First-principles data

PBEsol run on tetragonal bismuth oxytelluride (Bi2O2Te) (space group I4/mmm, no. 139), (101) face, 11.3 Å thick film finished: calculated bandgap energy = 0.57 eV
HSE06 run on α-SnS (space group Pnma) finished: calculated bandgap energy = 1.51 eV [measured: band gap = 1.16 eV (orthorhombic (GeS-type, Pnma), single crystal, 20 K, x-polarised optical absorption)]
optB88-vdW run on B1 tantalum carbide, (110) face, 9.5 Å thick film finished: calculated bandgap energy = 0.00 eV
HSE06@PBE run on trigonal SnGe2SeTe2 (space group P3m1, no. 156) finished: calculated bandgap energy = 0.79 eV
r²SCANh run on zinc-blende SiGe (space group F-43m, no. 216), (110) face, 17.8 Å slab, dangling bonds saturated with H finished: calculated bandgap energy = 1.54 eV [measured: Si0.5Ge0.5 (alloy, amorphous): optical gap = 1.45 eV (film, hydrogenated a-Si,Ge:H, about 50 at.% Ge, glow discharge, Tauc plot)]
PBEsol run on orthorhombic Mn2GaB (manganese gallium boride) (space group Pmn2_1, no. 31), (010) face, 19.4 Å thick film finished: calculated bandgap energy = 0.00 eV
HSE06 run on monoclinic GST (Ge2Sb2Te5) (space group Cm, no. 8), (010) face, 9.0 Å thick film finished: calculated bandgap energy = 0.17 eV [measured: bulk Ge2Sb2Te5 (amorphous): optical gap = 0.7 eV (approximate)]
HSE06@PBE run on lithium iodide (LiI), (110)-oriented slab, approximately 11 Å thick, with Cl on the outermost I sites finished: calculated bandgap energy = 3.77 eV